Computed values

AsHgI₃Zn₂ (space group Pm, monoclinic), +2.4% biaxial strain in the (010) plane; DFT-LDA (remark: without LO-TO splitting); highest phonon wavenumber at q = 0 (without LO–TO splitting): 265 cm-1
Au₂CaSrZn (space group Imm2, orthorhombic); PET-MAD-S 1.6 (machine-learned potential) (remark: without LO-TO splitting); highest phonon wavenumber at q = 0 (without LO–TO splitting): 162 cm-1
ordered Ge₀.₁₂₅Si₀.₈₇₅ (space group P3m1, trigonal); DFT (PBEsol) (remark: without LO-TO splitting); highest phonon wavenumber at q = 0 (without LO–TO splitting): 497 cm-1
HfMnRu₂ (space group P4/mmm, tetragonal), on the lattice of NbMnRu2; MACE-MPA-0 (machine-learned potential) (remark: without LO-TO splitting); highest phonon wavenumber at q = 0 (without LO–TO splitting): 237 cm-1
BaInO6I (space group P312); PET-MAD-S 1.6 (machine-learned potential) (remark: without LO-TO splitting); highest phonon wavenumber at q = 0 (without LO–TO splitting): 687 cm-1
InLaYZn (space group F4̄3m, cubic); PBEsol+SOC (remark: without LO-TO splitting); highest phonon wavenumber at q = 0 (without LO–TO splitting): 136 cm-1
ordered Rb₀.₇₅K₀.₂₅I (space group Cmmm, orthorhombic), -1% biaxial strain in the (001) plane; r²SCAN+D3(BJ)-ATM (remark: without LO-TO splitting); highest phonon wavenumber at q = 0 (without LO–TO splitting): 110 cm-1
Pb₃Se₂Sn₂Te₃ (space group R3m, rhombohedral); PET-OMAD-S (machine-learned potential) (remark: without LO-TO splitting); highest phonon wavenumber at q = 0 (without LO–TO splitting): 145 cm-1
Gd₂GeNi₂Si (space group P6̄m2, hexagonal); DFT (PBEsol) (remark: without LO-TO splitting); highest phonon wavenumber at q = 0 (without LO–TO splitting): 323 cm-1
ordered AlP₀.₅As₀.₅ (space group R3̄m, rhombohedral), +2.4% biaxial strain in the (0001) plane; DFT (PBEsol) (remark: without LO-TO splitting); highest phonon wavenumber at q = 0 (without LO–TO splitting): 338 cm-1
Nb3VSn2 (space group Amm2), on the lattice of HfNb3Sn2; DFT (PBEsol) (remark: without LO-TO splitting); highest phonon wavenumber at q = 0 (without LO–TO splitting): 208 cm-1
AgAl2O3I (space group Cm); DFT (PBEsol) (remark: without LO-TO splitting); highest phonon wavenumber at q = 0 (without LO–TO splitting): 861 cm-1
hexagonal FeGe, -1.2% uniaxial strain along [1-100]; PET-OMat-S (machine-learned potential) (remark: without LO-TO splitting); highest phonon wavenumber at q = 0 (without LO–TO splitting): 317 cm-1 [measured: unstrained FeGe (cubic B20, P213): highest zone-centre phonon = 290 cm⁻¹ (single crystal, far-infrared reflectivity)]
CGe₄Si₅ (space group I4̄m2, tetragonal), +3.6% shear strain between [110] and [001]; DFT (PBEsol) (remark: without LO-TO splitting); highest phonon wavenumber at q = 0 (without LO–TO splitting): 518 cm-1
BaAgP (space group P63/mmc); r2SCAN meta-GGA (remark: without LO-TO splitting); highest phonon wavenumber at q = 0 (without LO–TO splitting): 216 cm-1
As₃BN₄ (space group P4̄3m, cubic); rev-vdW-DF2 (remark: without LO-TO splitting); highest phonon wavenumber at q = 0 (without LO–TO splitting): 732 cm-1
TaW₄ (space group R3̄m, rhombohedral), +1% biaxial strain in the (11-20) plane; DFT (PBEsol) (remark: without LO-TO splitting); highest phonon wavenumber at q = 0 (without LO–TO splitting): 202 cm-1
IrPt₃Rh₄ (space group R3̄m, rhombohedral), at 4.5 GPa; PET-OMat-S (machine-learned potential) (remark: without LO-TO splitting); highest phonon wavenumber at q = 0 (without LO–TO splitting): 231 cm-1
AlGa₂InSb₄ (space group R3m, rhombohedral); DFT (PBEsol) (remark: without LO-TO splitting); highest phonon wavenumber at q = 0 (without LO–TO splitting): 313 cm-1
Cd₂PbSeTe₂ (space group Cm, monoclinic), +1.5% uniaxial strain along [010], other dimensions held; DFT (PBEsol) (remark: without LO-TO splitting); highest phonon wavenumber at q = 0 (without LO–TO splitting): 176 cm-1
BaLa₂O₆Sn (space group R3, rhombohedral), on the lattice of SrLa2SnO6; DFT (PBEsol) (remark: without LO-TO splitting); highest phonon wavenumber at q = 0 (without LO–TO splitting): 599 cm-1
Hg₂SeTe₂Zn (space group Imm2, orthorhombic), -3.6% uniaxial strain along [100]; PET-OMAD-S (machine-learned potential) (remark: without LO-TO splitting); highest phonon wavenumber at q = 0 (without LO–TO splitting): 188 cm-1
Br₂NbTe₂ (space group P1̄, triclinic), on the lattice of NbSe2Br2; r²SCAN+D3(BJ) (remark: without LO-TO splitting); highest phonon wavenumber at q = 0 (without LO–TO splitting): 279 cm-1
ScNbO4 (space group I41/a); MACE-MPA-0 (machine-learned potential) (remark: without LO-TO splitting); highest phonon wavenumber at q = 0 (without LO–TO splitting): 758 cm-1
BaMg₂O₃ (space group Immm, orthorhombic), at 4 GPa; r2SCAN meta-GGA (remark: without LO-TO splitting); highest phonon wavenumber at q = 0 (without LO–TO splitting): 561 cm-1
LiMoNaO₄ (space group I4̄, tetragonal); SevenNet-0 (machine-learned potential) (remark: without LO-TO splitting); highest phonon wavenumber at q = 0 (without LO–TO splitting): 855 cm-1
ZnGa6SnN8 (space group P-42m); PET-OMat-S (machine-learned potential) (remark: without LO-TO splitting); highest phonon wavenumber at q = 0 (without LO–TO splitting): 680 cm-1
Ba₅In (space group P4/mmm, tetragonal); DFT (PBEsol) (remark: without LO-TO splitting); highest phonon wavenumber at q = 0 (without LO–TO splitting): 86 cm-1
BaBrCaP (space group R3m, rhombohedral); PET-OMat-S+D3(BJ) (machine-learned potential) (remark: without LO-TO splitting); highest phonon wavenumber at q = 0 (without LO–TO splitting): 247 cm-1
AuHfLi₂ (space group F4̄3m, cubic), on the lattice of HfAuZn2; SevenNet-l3i5 (machine-learned potential) (remark: without LO-TO splitting); highest phonon wavenumber at q = 0 (without LO–TO splitting): 310 cm-1
Al₆SnZr (space group Amm2, orthorhombic); PET-OMat-S (machine-learned potential) (remark: without LO-TO splitting); highest phonon wavenumber at q = 0 (without LO–TO splitting): 310 cm-1
Ba₂NbO₆Rh (space group Fm3̄m, cubic); r2SCAN meta-GGA (remark: without LO-TO splitting); highest phonon wavenumber at q = 0 (without LO–TO splitting): 774 cm-1